- ScIn2AlO6 (P-6m2): HSE06 computed bandgap 3.88 eV
- orthorhombic AlB3N4 (Imm2, No. 44), under 1.5 GPa pressure: PBE+D3(BJ) volume per atom 9.8 Å3/atom
- cubic K2TlGaBr6 (Fm-3m, No. 225): HSE06@PBE computed bandgap 1.75 eV
- NbMo (Cmmm), -1.5% biaxial strain in the (100) plane: PBEsol volume per atom 16.0 Å3/atom
- tetragonal K5Fe2MnO6 (I-42d, No. 122): r²SCAN largest local magnetic moment (spin contribution) 4.150 μB
- rhombohedral ordered GaP0.2As0.8 (R3m, No. 160), +0.5% equibiaxial strain in (0001): HSE03 computed bandgap 1.34 eV; vs experimental value: unstrained GaP0.2As0.8 (alloy, F-43m): band gap = 1.62 eV (300 K)
- Ga5AlP6 (P31m): PET-OMat-S (machine-learned potential) formation enthalpy -0.45 eV atom⁻¹
- orthorhombic ordered Ge0.25Si0.75 (Imm2, No. 44): SevenNet-0 (machine-learned potential) (remark: without LO-TO splitting) highest optical phonon frequency at Γ 392 1/cm; vs experimental value: Ge0.25Si0.75 (diamond-type random alloy, Fd-3m): highest zone-centre phonon = 502 cm⁻¹ (film, 300 K, Raman scattering)
- trigonal MoSiC2 (P3m1, No. 156), under 16 GPa pressure: r²SCAN mean density of states in a window of roughly ±0.2 eV centred on EF 0.406 states/eV per atom
- tetragonal GaBP2 (P-4m2, No. 115): LDA (remark: without LO-TO splitting) highest optical phonon frequency at Γ 691 1/cm
- trigonal ordered ZnS0.875Te0.125 (P3m1, No. 156): HSE06@PBE computed min. direct gap 0.994 eV
- Te2V2O9 (Fdd2): PET-OMat-S (machine-learned potential) volume per atom 14.0 Å3/atom; vs experimental value: volume = 13.21 Å³/atom (diffraction)